DFT results

According to DFT (PBEsol), ZrTiNiSi3 (Amm2, No. 38) has an average volume per atom of 14.8 Å³/atom.
At the PET-OMAD-S+D3(BJ) (machine-learned potential) level, ScIn2Y3Al6N12 (P31m, No. 157) shows an average volume per atom of 13.1 Å³/atom.
At the DFT (PBEsol) level, half-Heusler TiPtSn (F-43m, No. 216) shows an average volume per atom of 19.4 Å³/atom. When TiPtSn (F-43m) is measured, the volume is 19.48 Å³/atom (diffraction).
At the PBE+D3(BJ) level, BiSbS3 (R3m) shows an average volume per atom of 24.6 Å³/atom.